Calculated properties

Calculations on orthorhombic Al1 Gd3 O6 (No. 36) with r2SCAN, with HSE06's ε∞ yield a static εr of 14.3. With r2SCAN+rVV10, we obtain for tetragonal In1 Pd5 Se2 (No. 139) an elastic shear modulus of 30 GPa and an E of 78 GPa. Calculations on monoclinic Ge1 Na1 O5 Ta1 (No. 15) with HSE yield a calculated E_gap of 5.23 eV. With r²SCAN, we obtain for trigonal Ce1 Cu1 P2 Zn1 (No. 156) (remark: the magnetic order is undecided) a net magnetic moment μ of 0.00 μ_B/atom. With HSE, we obtain for triclinic Ca16 F7 N8 S1 (No. 2) a formation energy from the elements of -1.95 eV/atom. With r²SCAN, we obtain for tetragonal Ag2 Ba1 Sn2 (No. 139) a volume per atom of 27.1 Å³ per atom. In experiments on it, the volume is 26.26 Å³/atom (diffraction). Calculations on rhombohedral Al1 Se1 (No. 160) with the study of doping limits (r2SCAN+rVV10, against HSE06's band edges) yield a p-type Fermi-level pinning energy above the valence-band maximum of -0.30 eV. Calculations on Ca on In's site in ZnInGaO4 (R3m) with the study of a defect (r2SCAN, against HSE06's band edges, with one trapped carrier's self-interaction removed) yield a defect formation enthalpy at mid-gap EF under the growth conditions most favourable to the defect of 1.20 eV. With HSE, we obtain for PbTbCuSe3 (Pnma) (remark: 4f levels left out) a calculated E_gap of 2.09 eV. Calculations on the (1 0 -2) facet of monoclinic Al2 O11 Te4 (No. 14) (atoms: as cut) with r2SCAN+rVV10 yield a semilocal ionisation potential IP = E_vac − EV of 6.91 eV and a semilocal EA of 3.74 eV. With the study of a defect (r2SCAN, against HSE06's band edges), we obtain for interstitial Ag in orthorhombic LaYO3 (Pnma) a defect formation enthalpy at mid-gap EF under the growth conditions most favourable to the defect of 4.11 eV and an energy to form the interstitial from its elemental reservoir at a mid-gap Fermi level of 4.11 eV. Calculations on LaEuMg4 (F-43m) with r2SCAN+rVV10 yield a bulk modulus K of 34 GPa.